Computed values

Within PBE, SrPdPF [P4/nmm, No. 129] is found to have a volume of 18.6 Å³ per atom.
Within r2SCAN, MnCo2As [I-4] is found to have a volume of 12.9 Å³ per atom.
LuBiWO6 [P21] was studied in HSE06, where its volume equals 13.7 Å³ per atom.
Within r2SCAN, YCo4B4 [P42/nmc, No. 137] (spin-paired calculation) is found to have a volume of 9.5 Å³ per atom.
CaAl2O4 [Fd-3m, No. 227] was studied in r2SCAN, where its volume equals 10.8 Å³ per atom. Experimentally, CaAl2O4 (P21/c) has a volume of 12.76 Å³/atom (diffraction).
2H-CuInO2 [P63/mmc, No. 194] was studied in HSE06, where its volume equals 13.7 Å³ per atom. In the lab, CuInO2 (R-3m) shows a volume of 13.60 Å³/atom (diffraction).
EuTaWO6 [P4mm, No. 99] was studied in r2SCAN, where its volume equals 13.4 Å³ per atom.
Within r2SCAN, KNiPO4·H2O [Pmn21] is found to have a volume of 10.7 Å³ per atom.
MnPd2F6 [Aea2] was studied in r2SCAN+U, where its volume equals 13.2 Å³ per atom.
Within r2SCAN, Ca2Mg15Al2 [R-3m] is found to have a volume of 24.0 Å³ per atom.
W2NiB2 [I4/mmm, No. 139] was studied in r2SCAN, where its volume equals 11.3 Å³ per atom.
Mn3V7O10 [P2/m, No. 10] was studied in r2SCAN+rVV10, where its volume equals 9.9 Å³ per atom.
Within r2SCAN, CaPt2B [P6222, No. 180] is found to have a volume of 16.3 Å³ per atom.
CeNi2Si2 [I4/mmm, No. 139] was studied in PBE, where its volume equals 15.6 Å³ per atom. When CeNi2Si2 (I4/mmm) is measured, the volume is 15.60 Å³/atom (diffraction).
Within r2SCAN, UCoIrAlSi [P4/nmm] is found to have a volume of 16.3 Å³ per atom.
Within HSE06, Li3Lu3Te2O12 [R3, No. 146] is found to have a volume of 12.4 Å³ per atom.
ZrCr2H4 [I41/a, No. 88] was studied in r2SCAN, where its volume equals 8.7 Å³ per atom.
Ag2BaS2 [P-3m1, No. 164] was studied in r2SCAN, where its volume equals 24.1 Å³ per atom. In the lab, Ag2BaS2 (P-3m1) shows a volume of 23.97 Å³/atom (diffraction).
Within r2SCAN+U, FeSO3 [Pnma, No. 62] is found to have a volume of 11.3 Å³ per atom. Experiment gives FeSO3 (R-3) a volume of 12.26 Å³/atom (diffraction).
Within r2SCAN+U, Rb2NiF5 [P4/mmm, No. 123] is found to have a volume of 18.0 Å³ per atom.
SrCr2O4 [Fd-3m, No. 227] was studied in PBE, where its volume equals 12.7 Å³ per atom. When SrCr2O4 (Pmmn) is measured, the volume is 12.51 Å³/atom (diffraction).
CuFeO(AsO4) [C2/c, No. 15] was studied in r2SCAN+rVV10, where its volume equals 11.3 Å³ per atom.
Within r2SCAN, Ta2Ni3P [P63/mmc, No. 194] is found to have a volume of 12.6 Å³ per atom.
defect chalcopyrite HgAl2Te4 was studied in r2SCAN, where its volume equals 33.0 Å³ per atom.